First-principles data

crystal; symmetry; expt.; functional; mean atomic volume [Å³/atom]
calcite-type ScBO3; R-3c; volume 9.93 Å³/atom (diffraction); vdW-DF-cx; 10
tetragonal Al2AsP; P-4m2; -; LDA; 21